- trigonal CaRhO6Br (P312): M11-L theoretical band gap 1.74 eV
- 3R-Lu2CCl2, ε_[1-100] = -1%, uniaxial: r2SCAN meta-GGA (remark: doubtful) conduction-band effective mass 0.49 mₑ
- orthorhombic YZn2AlGa (Pma2): r2SCAN meta-GGA lattice parameter a 5.784 Å, unit-cell parameter b 10.81 Å, unit-cell parameter c 5.776 Å, density 5.816 g/cm³, mean nearest-neighbour (NN) spacing 2.596 Å
- trigonal NiCuAl4 (P3m1), -3% isotropic strain within the (10-10) plane: EAM (force field) strain energy 11.22 meV/atom, half-trace of the in-plane stress tensor (compression negative) -4.029 GPa
- triclinic CaLa3Pd2Si2 (P1): DFT (PBEsol) heat of formation -0.71 eV/atom
- trigonal ordered NbWS3.5Se0.5 (P3m1): rVV10 average DOS within approximately ±0.4 eV of the Fermi level 0.378 states/eV per atom
- RbBrCl2 (R-3m), -2% biaxial strain in the (0001) plane: DFT-LDA cell volume per atom 26.3 Å^3/atom
- hexagonal Ti3Ru2In3 (P-62m): r2SCAN meta-GGA cell volume per atom 17.6 Å^3/atom
- hexagonal Zr2S (P6_3/mmc): HSE12s cell volume per atom 20.1 Å^3/atom
- Pd (palladium): GFN1-xTB (tight binding) cell volume per atom 15.8 Å^3/atom [measured: volume = 14.71 Å³/atom (diffraction)]
- monoclinic InSe (indium monoselenide) (C2/m), -0.5% isotropic strain within the (100) plane: TASK conduction-band effective mass 0.27 mₑ [measured: unstrained InSe (phase not stated): electron mass = 0.143 m_e]
- orthorhombic ordered In0.2Ga0.8P0.8Sb0.2 (Imm2): PBEsol+D3(BJ) (remark: doubtful: it includes the strain energy of another functional's geometry) heat of formation -0.21 eV/atom
- cubic Mo3Al2C (P4_132), ε_[111] = +1.6%, uniaxial: r2SCAN meta-GGA lattice parameter a 6.875 Å, density 7.233 g/cm³, mean nearest-neighbour (NN) spacing 2.286 Å, minimum distance from Al to its nearest neighbors 2.550 Å, mean transverse strain ε_trans -0.401 % [measured: unstrained Mo3Al2C (β-Mn type, P4132): a = 6.862 Å (polycrystal, powder x-ray diffraction)]
- cubic MnCo7 (Fm-3m), +0.5% isotropic strain within the (110) plane: DFT (PBEsol) average DOS within approximately ±0.2 eV of the Fermi level 1.380 states/eV per atom, spin polarization near the Fermi level -30.10 %, maximum spin magnetic moment on a single atom 2.209 Bohr magnetons, strain energy 0.569 meV/atom, half-trace of the in-plane stress tensor (compression negative) 1.840 GPa
- orthorhombic ordered LaCuAs0.75P0.25 (Imm2), external pressure of 6 GPa: r2SCAN meta-GGA cell volume per atom 19.9 Å^3/atom
- tetragonal NpRu2Ge2 (I4/mmm): TASK average DOS within approximately ±0.2 eV of the Fermi level 1.136 states/eV per atom, spin polarization near the Fermi level 68.64 %, maximum spin magnetic moment on a single atom 3.953 Bohr magnetons
- LaMnGe (P4/nmm), -1% uniaxial strain along [001]: r2SCAN+SOC theoretical band gap 0.00 eV
- orthorhombic Cr2Fe3Sn3 (Pmmm): SevenNet-0 (machine-learned potential) cell volume per atom 15.4 Å^3/atom
- tetragonal Ta8W (I4/mmm), [100]–[001] shear strain: +5.4%: r2SCAN meta-GGA mean nearest-neighbour (NN) spacing 2.771 Å, minimum distance from Ta to its nearest neighbors 2.755 Å, longest Ta bond length in the first coordination shell 3.334 Å
- ZrCoGe (Pnma): HSE06 hybrid DFT cell volume per atom 15.2 Å^3/atom
- tetragonal GdNiO2 (P4/mmm), external pressure of 12 GPa: PBEsol+U magnetic moment per atom 1.72 μB per atom
- monoclinic TaVSi6C8 (Pm), ε_[100] = -3%, uniaxial: optB88-vdW theoretical band gap 0.00 eV
- hexagonal ScF3 (scandium fluoride) (P6_3/mmc): r2SCAN meta-GGA mh* (harmonic average over directions) 2.142 mₑ
- FeNiAu2 (P4mm): optPBE-vdW orbital magnetic moment of the most magnetic element 0.064 Bohr magnetons
- trigonal Ga2Bi2S5 (P-3m1): rev-vdW-DF2 heat of formation -0.46 eV/atom
- trigonal Rb2Sn2SbBi (P3m1): DFT (PBEsol) lowest optical phonon frequency at Γ (imaginary shown as negative) 30.17 cm-1
- tetragonal MnFePtNi9 (P4mm), -3.6% isotropic strain within the (001) plane: DFT (PBEsol) lattice strain perpendicular to the (001) planes 4.048 %
- GaSCl (Amm2): HSE06+D3 theoretical minimum vertical band gap 4.272 eV, mh* (harmonic average over directions) 1.888 mₑ
- rhombohedral MnAlSbS (R3m): SCAN (remark: not the ground state; doubtful: it includes the strain energy of another functional's geometry) heat of formation -0.57 eV/atom
- cubic Sr2Au6In (Fm-3m): r2SCAN meta-GGA (remark: doubtful) average DOS within approximately ±0.2 eV of the Fermi level 0.224 states/eV per atom
- Np2Se5 (P42/nmc): PET-OMat-S (machine-learned potential) heat of formation -0.98 eV/atom
- tetragonal HfTiNbGa (P4mm): DFT-LDA heat of formation -0.29 eV/atom